Computed values

Experimentally, Pd5La (P6/mmm) has a volume of 17.97 Å³/atom (diffraction).
Q: What does revTPSS give for Pd5La (P6/mmm)?
A: The volume is 18.0 Å3/atom.

Experimentally, AuCu3 (Pm-3m) has a volume of 13.08 Å³/atom (diffraction).
Q: What does GGA-PBE give for L12 AuCu3 (Pm-3m)?
A: The volume is 13.5 Å3/atom.

Q: What does PET-OMAD-S (machine-learned potential) give for MoWN2 (P3m1)?
A: The volume is 9.9 Å3/atom.

Experimentally, ZrSiO4 (I41/amd) has a volume of 10.91 Å³/atom (diffraction).
Task: estimate the GGA-PBE result for zirconium orthosilicate (Imm2).
Answer: volume 24.4 Å3/atom

Q: What does PET-OMat-S (machine-learned potential) give for Ta2Ru3Co3 (Pmmm)?
A: The volume is 13.5 Å3/atom.

In experiments on Zn5La (P6/mmm), the volume is 18.36 Å³/atom (296 K, diffraction).
Task: estimate the GGA-PBE result for Zn5La (P6/mmm).
Answer: volume 18.6 Å3/atom

Task: estimate the GGA-PBEsol result for TiZrHfN3 (Imm2) (+0.75% biaxial strain in the (001) plane).
Answer: volume 11.0 Å3/atom

Experiment gives InN (P63mc) a volume of 15.39 Å³/atom (diffraction).
Task: estimate the TPSS result for indium(III) nitride (P-6m2).
Answer: volume 13.3 Å3/atom

Task: estimate the LDA result for ZnMg2O3 (I4/mmm).
Answer: volume 9.2 Å3/atom

Q: What does LDA give for PbAg2PAs (P4mm)?
A: The volume is 23.0 Å3/atom.

Q: What does SevenNet-0 (machine-learned potential) give for Hf2BiKO6 (P4/mmm)?
A: The volume is 14.0 Å3/atom.

Task: estimate the GGA-PBEsol result for Mn2YSb2 (P-3m1).
Answer: volume 22.8 Å3/atom